Calculated properties

* MnSbTe3 (space group C2/m): HSE largest spin moment on one atom 3.857 μB
* FeVO4 (space group Cmcm), +2.25% shear strain between [001] and [010]: revTPSS (remark: not the ground state) largest spin moment on one atom 4.014 μB; vs experiment: unstrained FeVO4 (P-1): ordered moment 4.51 μB (for Fe, the largest of three sites, along the ellipse's major axis, at 2 K, by neutron diffraction)
* Mn₃Co₂₀C₆ (space group Fm3̄m): GGA-PBE largest spin moment on one atom 3.210 μB
* NaMn₇O₇F (space group P3m1), +1.6% uniaxial strain along [0001], other dimensions held: GGA-PBE (remark: not the ground state) largest spin moment on one atom 4.017 μB, energy relative to the unstrained cell 1.093 meV/atom, uniaxial stress, positive in tension 1.752 GPa
* Gd2Re2O7Br2 (space group C2/m): PBE+U largest spin moment on one atom 6.850 μB
* V5Hg3B (space group P63/mcm): GGA-PBE largest spin moment on one atom 1.290 μB
* Cs₆NiCdO₂ (space group P6̄m2), -1.5% biaxial strain in the (10-10) plane: r²SCAN largest spin moment on one atom 1.021 μB
* V₃Al₂B (space group P4₁32): GGA-PBE largest spin moment on one atom 0.000 μB
* MnNbO4 (space group Cmmm): GGA-PBE (remark: not the ground state) largest spin moment on one atom 3.151 μB
* Sr2Sc2FeO6 (space group P1): PBE+U largest spin moment on one atom 4.200 μB
* Ni₅Ga₂P (space group Pbam): GGA-PBE largest spin moment on one atom 0.000 μB
* Cs₂CdNiF₆ (space group P4/mmm): r²SCAN largest spin moment on one atom 1.750 μB
* CuCo2As2O8 (space group P1): PBE+U largest spin moment on one atom 2.750 μB
* FeCl3 (space group Pm-3m), at 4 GPa: GGA-PBE largest spin moment on one atom 3.527 μB; vs experiment: FeCl3 (R-3) at ambient pressure: ordered moment 4.3 μB (for Fe, 4.2 K)
* Hf2NbVO8 (space group Cmm2): GGA-PBE largest spin moment on one atom 1.674 μB
* BaSrMnO₄ (space group Pna2₁): PBE+U largest spin moment on one atom 2.900 μB